Computed values

CsNa2H3 (Immm) by LDA => theoretical direct gap E_g,dir 2.765 eV
Ba2Y2O5 (C2/m), (010) facet, 4.3 Å film by HSE12 => theoretical direct gap E_g,dir 3.953 eV
α-ThCl4, (001) facet, 12.8 Å film by HISS+SOC => theoretical direct gap E_g,dir 6.220 eV
Hf4SnSe9Te (Cm), nanosheet, 2 layers by HSE06+D3 => theoretical direct gap E_g,dir 1.049 eV
Sb6S4Te5 (C2/m) by MS-B86bl => theoretical direct gap E_g,dir 0.461 eV
Pb5SnSe6 (Amm2), nanosheet, 1 layer by HSE06 => theoretical direct gap E_g,dir 1.713 eV
Cs2Pb2STe2 (C2/m), (010) facet, 10.5 Å film by r2SCAN => theoretical direct gap E_g,dir 1.539 eV
FrNa2AsS4 (I-42m), (100) facet, 7.2 Å film by HISS => theoretical direct gap E_g,dir 3.924 eV
Ag2SnTe3 (Cmc21), (100) facet, 20.2 Å film by HSE06 => theoretical direct gap E_g,dir 0.965 eV
TeO3 (C2/m), nanosheet, 2 layers by N12-SX => theoretical direct gap E_g,dir 4.720 eV, harmonic mean of the directional hole effective masses 4.708 m_e
ordered Ba0.5Ca0.5S (P63/mmc), (11-20) facet, 4.2 Å film by HSE06 => theoretical direct gap E_g,dir 3.174 eV
MgGeO3 (P21/m) by HSE06+D3 => theoretical direct gap E_g,dir 5.398 eV [experimental value: MgGeO3 (Pbca): optical gap = 5.68 eV (polycrystal, 295 K, diffuse reflectance)]
Ti2Sn3S4Se6 (Cm) by GLLB-SC => theoretical direct gap E_g,dir 1.016 eV
ordered Rb2S0.5Se0.5 (P4/mmm), (101) facet, 9.0 Å film by PBEsol => theoretical direct gap E_g,dir 1.827 eV
LaSe2 (P21/c) by HISS+SOC => theoretical direct gap E_g,dir 1.549 eV
scheelite-type ScVO4 (I41/a), (001) facet, 13.2 Å film by mTASK => theoretical direct gap E_g,dir 3.512 eV [experimental value: bulk ScVO4 (I41/amd): optical gap = 3.49 eV (77 K, lowest band of the luminescence excitation spectrum)]
BaAl2S4 (P4/nbm), (100) surface, 3.8 Å film by PBEsol => theoretical direct gap E_g,dir 3.116 eV [experimental value: bulk BaAl2S4 (cubic, Pa-3): band gap = 4.1 eV]
HgGa4P4Se (R3m) by HSE06 => theoretical direct gap E_g,dir 1.638 eV
SrYCuS3 (P21/m) by PBEsol => theoretical direct gap E_g,dir 0.641 eV
Mg3H4Si2O9 (P31m), sheet, 2 layers by HSE12 => theoretical direct gap E_g,dir 1.263 eV
Hf2SnSe6 (P-31m), sheet, 3 layers by HSE12 => theoretical direct gap E_g,dir 1.549 eV
VSe2H (R3m), sheet, 2 layers by HSE06+D3(BJ) => theoretical direct gap E_g,dir 2.557 eV
MgI2 (R-3m), sheet, 3 layers by HISS => theoretical direct gap E_g,dir 5.430 eV
ordered CdS0.5Se0.5 (I41/amd), (110) facet, 3.9 Å film by HISS => theoretical direct gap E_g,dir 2.180 eV